DFT results

crystal	symmetry	lab value	functional	volume per atom [Å³/atom]
Al1 La2 O6 Sc1	R3̄, rhombohedral	-	MACE-MPA-0 (machine-learned potential)	12.2
Hf1 Nb3 O12 Sr4	P1̄, triclinic	-	SevenNet-0 (machine-learned potential)	13.6
Al1 In5 P6	Pmm2, orthorhombic	-	PET-OMat-S (machine-learned potential)	25.4
In2 P1 Sb1	P3m1, trigonal	-	PBEsol	29.8
fluorite-type lutetium dihydride	-	volume 10.62 Å³/atom (diffraction)	PBEsol	10.1
Al1 As1 In1 Sb1	Pmm2, orthorhombic	-	PBEsol	28.4
C2 Cr1 Ti1	R3̄m, rhombohedral	-	PBEsol	8.9
Ge1 Te4 Zr1	Cmc2₁, orthorhombic	volume 29.04 Å³/atom (150 K, diffraction)	MACE-MPA-0 (machine-learned potential)	33.2
cubic inverse perovskite Ca₃GeO	-	volume 21.14 Å³/atom (diffraction)	MACE-MPA-0 (machine-learned potential)	21.9
La1 O1 S1	Cmce, orthorhombic	volume 19.43 Å³/atom (diffraction)	PET-MAD-S 1.6+D3(BJ) (machine-learned potential)	19.1
Ge1 O16 Si6 Sn1	C2, monoclinic	-	PBEsol	15.3
Bi1 Sn1	I4̄m2, tetragonal	-	PBE	31.7